Simulation summary

## double perovskite La$_2$CoFeO$_6$ [R$\bar{3}$]
r²SCAN results
shear modulus: 76 GPa
Young's modulus: 201 GPa

## LiCaF3 [Cmcm]
r²SCAN results
density: 3.18 g/cm³
energy above competing phases: 69 meV/atom
cohesive energy: 5.01 eV/atom

## Na2CdCl4 [P-4]
r²SCAN+rVV10 results
volume: 25.6 Å³ per atom

## AgHg$_2$InTe$_4$ [I$\bar{4}$2m]
HSEsol results
calculated least direct gap: 0.44 eV
density: 7.05 g/cm³
energy above competing phases: 0 meV/atom

## Tl$_2$Cu$_3$O$_4$ [C2/m]
r²SCAN+rVV10 results
largest atomic moment: 0.56 μB
magnetisation: 0.00 T
lead of parallel spins over the best other order: -3 meV per magnetic atom

## EuGd2TlN [No. 123]
r²SCAN results
volume: 24.0 Å³ per atom

## Hg$_3$MoO$_6$ [P$\bar{1}$]
r²SCAN+rVV10 results
bulk modulus: 49 GPa

## Gd3Cu3Sb4 [I-43d]
r²SCAN results
largest atomic moment: 7.06 μB
magnetisation: 0.37 T
lead of parallel spins over the best other order: -8 meV per magnetic atom

## Ir$_2$VGa [I4/mmm]
r²SCAN results
largest atomic moment: 0.30 μB
magnetisation: 0.06 T
size of the spin polarisation at Fermi level: 61 %
lead of parallel spins over the best other order: 1 meV per magnetic atom

## OsS$_2$Br$_6$ [C2/c]
r²SCAN+rVV10 results
volume: 29.4 Å³ per atom

## Cs$_3$Ag$_3$P$_2$ [R$\bar{3}$m]
GGA-PBE results
energy of formation: -0.34 eV per atom

## Be$_3$WN$_4$ [Pmn2$_1$]
r²SCAN results
volume: 8.9 Å³ per atom

## Ge2VO6 [P42/mnm]
GGA-PBE results
net moment: 0.00 μB per atom

## Na$_9$(N$_3$)I$_8$ [P$\bar{3}$1m]
GGA-PBE results
net moment: 0.00 μB per atom

## Cs$_2$ZrCl$_6$ (caesium zirconium chloride) [P$\bar{3}$m1]
r²SCAN+rVV10 results
energy of formation: -2.40 eV per atom
observed: Cs2ZrCl6 (Fm-3m): formation enthalpy = -1992 kJ/mol, or -2.294 eV/atom (298 K)

## K$_2$Mn$_5$Cl$_{12}$ [P$\bar{1}$]
r²SCAN+U+rVV10 results
volume: 26.9 Å³ per atom

## PbCu$_2$O$_4$ [I4$_1$/a]
r²SCAN results
largest atomic moment: 0.57 μB
magnetisation: 0.00 T
lead of parallel spins over the best other order: -9 meV per magnetic atom

## Co$_9$O$_{10}$ [P2]
r²SCAN+U results
largest atomic moment: 2.70 μB
magnetisation: 0.00 T
lead of parallel spins over the best other order: -107 meV per magnetic atom

## chalcopyrite LiInSe2 [I-42d]
r²SCAN+rVV10 results
density: 4.49 g/cm³
energy above competing phases: -55 meV/atom
cohesive energy: 3.44 eV/atom
observed: LiInSe2 (orthorhombic, Pna21): density = 4.47 g/cm³

## MnTi2O4 [I41/a], u: 6.3, double counting: following, kelvin: 600
PBEsol+DMFT at 600 K with U = 6.3 eV, paramagnetic results
paramagnet's gap by DMFT: 0.5 eV
paramagnet's largest lasting local moment along one axis by DMFT: 4.8 μB
largest instantaneous local moment along one axis by DMFT: 4.84 μB

## LiAlSiO4 [C2221]
r²SCAN results
volume: 11.5 Å³ per atom
observed: LiAlSiO4 (Pna21): volume = 11.54 Å³/atom (diffraction)

## NaCoN [P4$_2$/mmc]
r²SCAN results
volume: 15.0 Å³ per atom

## Mn$_3$NiZnGa [P3m1]
r²SCAN results
energy of formation: -0.20 eV per atom

## InAlN$_2$ [Pna2$_1$]
r²SCAN results
energy of formation: -0.85 eV per atom

## LiTaF$_6$ (lithium hexafluorotantalate) [R$\bar{3}$]
r²SCAN+rVV10 results
density: 5.08 g/cm³
energy above competing phases: -70 meV/atom
cohesive energy: 5.42 eV/atom

## RbCeSe$_2$ [R$\bar{3}$m]
r²SCAN+rVV10 results
largest atomic moment: 1.01 μB
magnetisation: 0.00 T
lead of parallel spins over the best other order: 0.0 meV per magnetic atom

## Ta2Os4IrPt [I4/mmm]
GGA-PBE results
density: 20.63 g/cm³
cohesive energy: 8.19 eV/atom
states at Fermi level: 0.81 per eV per atom

## KMgP [P6$_3$/mmc], spin-paired calculation
r²SCAN results
bulk modulus: 31 GPa

## Cs$_3$Co$_2$O$_5$ [P2$_1$/m], transition: Curie
r²SCAN+U fit to orders results
mean-field Curie temperature by the fit to orders: 1112 K
Curie-Weiss temperature by the fit to orders: -1221 K
magnon bandwidth by the fit to orders: 148 meV

## Cd(NH2)I [Pmm2]
optB86b-vdW results
exfoliation energy: 30.0 meV/Å²

## La2CoMnO6 [P21/c]
r²SCAN results
energy of formation: -2.83 eV per atom

## YGe$_2$ [P6/mmm]
r²SCAN results
density: 6.01 g/cm³
cohesive energy: 4.48 eV/atom
states at Fermi level: 0.437 per eV per atom